DFT results

PBE gives Ba₂ZrTiO₆ (space group Amm2) ((001) in-plane biaxial strain of +2%) a CBM effective mass of 2.00 m_e.
EAM (force field) predicts that TiTaCo6 (space group P4/mmm) has a volume of 12.5 Å³/atom.
PBEsol gives PdMnSbBi (space group P3m1) ((0001) in-plane biaxial strain of -1.5%) a volume of 20.7 Å³/atom.
Experimentally, unstrained SbO2 (C2/c) has a volume of 12.66 Å³/atom (diffraction). PET-OMAD-S+D3(BJ) (machine-learned potential) predicts that beta-SbO₂ (space group C2/c) (uniaxial [100] strain of -1.5%) has a volume of 12.3 Å³/atom.
PBEsol predicts that La2MnFeO6 (space group R-3) (remark: not the ground state) has an E_form of -2.62 eV atom⁻¹.
HSE06@PBE gives SnGeS₃Se (space group P1) a computed min. direct gap of 2.882 eV.
PBEsol gives Rb₂SeCl₃I₃ (space group R3m) a direction-averaged hole mass m_h (harmonic mean) of 0.870 m_e.
PBEsol gives TaW (space group Cmmm) a volume of 16.5 Å³/atom.
When Si (Ia-3) is measured, the band gap is 0.03 eV (BC8, direct). vdW-DF-C09 gives Si (space group Ia-3) a computed bandgap energy of 0.00 eV.
PBE predicts that Mg₅ZnO₆ (space group C2/m) ((001) in-plane biaxial strain of +1%) has a volume of 9.8 Å³/atom.
PBE+D3(BJ) predicts that HfSeTe (space group P2/m) (uniaxial [100] strain of +1.2%) has an E_strained − E_unstrained of 0.467 meV per atom and a σ (uniaxial, tension positive) of 0.493 GPa.
PET-OMat-S (machine-learned potential) predicts that δ-TiN (uniaxial [001] strain of +3%) has a lowest Γ-point phonon frequency excluding acoustic modes (imaginary reported as negative) of 412.5 cm^-1.